DFT-r2SCAN gives Na₂SrSbF (space group P4/mmm) a computed smallest direct gap of 1.389 eV.
SCAN predicts that Au3NbSe4 (space group P-43m) has a computed smallest direct gap of 0.888 eV.
DFT-HSE06 gives Cu₂CdSiSTe₂Se (space group Cm) (shear strain of +1.2% between the [100] and [010] directions) a computed smallest direct gap of 1.271 eV, an energy relative to the unstrained cell of 0.180 meV/atom and a shear stress of 0.193 GPa.
TASK predicts that CuPt-ordered Ga2AsSb (space group R3m) (+1.5% biaxial strain in the (0001) plane) (remark: doubtful: the gap is so narrow that the bands may be crossed or inverted) has a computed smallest direct gap of 0.088 eV. Experiment gives unstrained GaAs0.5Sb0.5 (alloy, F-43m) a band gap of 0.81 eV.
DFT-HSE06 predicts that Na₂TaBiO₆ (space group R3) (+1.6% (0001) biaxial strain, out-of-plane dimension fixed) has a computed smallest direct gap of 2.759 eV.
WC gives NbIrSi (space group F-43m) (with the lattice vectors of NbCoSi) (remark: doubtful: the gap is so narrow that the bands may be crossed or inverted) a computed smallest direct gap of 0.577 eV.
DFT-HSE06 predicts that ordered Ga₀.₅Al₀.₅N (space group P4/nmm) (at a pressure of 2 GPa) has a computed smallest direct gap of 3.741 eV.
DD-r2SCANH gives Tl₂HfCl₂Br₄ (space group C2/m) a computed smallest direct gap of 5.310 eV.
evGW@r2SCAN gives ordered CdSe₀.₆Te₀.₄ (space group Imm2) a computed smallest direct gap of 1.399 eV. When CdSe0.6Te0.4 (hexagonal, P63mc) is measured, the band gap is 1.55 eV (film, optical absorption).
HSE06+D3(BJ) predicts that HfZrSnSe₆ (space group P312) (biaxial ε∥ = -0.5%, (0001) plane) has a computed smallest direct gap of 0.632 eV, a mean in-plane stress, positive in tension of -0.753 GPa and an energy relative to the unstrained cell of 0.629 meV/atom.
DFT-HSE06 predicts that lithium zinc orthophosphate (space group I-4) has a computed smallest direct gap of 7.167 eV.
DFT-HSE06 predicts that RbYIn₂Br₆ (space group R3) (with the lattice vectors of RbYIn₂Cl₆) has a computed smallest direct gap of 3.409 eV.
r2SCAN+D3(BJ) predicts that GeBiTe3 (space group R-3) (on the lattice of GeSbTe3) has a computed smallest direct gap of 0.618 eV.
HISS+SOC predicts that chalcopyrite CuBSe₂ (biaxial ε∥ = -4.5%, (100) plane) has a computed smallest direct gap of 2.331 eV, an energy relative to the unstrained cell of 36.46 meV/atom and a mean in-plane stress, positive in tension of -7.989 GPa.
B1WC predicts that AlBN₂ (space group P-4m2) has a computed smallest direct gap of 4.291 eV.
DFT-HSE06 gives LiNbO3-type zinc metatitanate (space group R3c) (+3% (0001) biaxial strain, out-of-plane dimension fixed) a computed smallest direct gap of 4.709 eV. Measurements on unstrained ZnTiO3 (R-3) find a band gap of 3.1 eV.
DFT-HSE06 predicts that CsBeAs (space group C2/m) has a computed smallest direct gap of 2.369 eV.
optB88-vdW gives PdPtSn₂S₈ (space group P-1) a computed smallest direct gap of 1.086 eV.
DFT-HSE06 gives wurtzite AlN (space group P63mc) (+2.25% shear strain between [0001] and [1-100]) a computed smallest direct gap of 5.621 eV, an energy relative to the unstrained cell of 2.015 meV/atom and a shear stress of 2.770 GPa. In experiments on unstrained AlN (wurtzite, P63mc), the band gap is 6.2 eV (300 K, direct).
DFT (LDA) gives C4N6 (space group Cmce) (at 4 GPa) a computed smallest direct gap of 0.811 eV.
DFT-HSE06 gives wurtzite zinc telluride (shear strain of +3.38% between the [0001] and [1-100] directions) a computed smallest direct gap of 2.221 eV. In the lab, ZnTe (P63mc) shows a band gap of 2.3 eV (nanostructure, micro-photoluminescence of single nanowires at room temperature).
DFT-HSE06 gives Na₄AuHCl₂ (space group P2/m) a computed smallest direct gap of 2.686 eV.
DFT-HSE06 predicts that RbLiCdTe2 (space group I-4m2) has a computed smallest direct gap of 2.242 eV.
HSEsol+SOC predicts that Cd2HgZn3S6 (space group P3m1) (-2% biaxial strain in the (10-10) plane) has a computed smallest direct gap of 1.763 eV.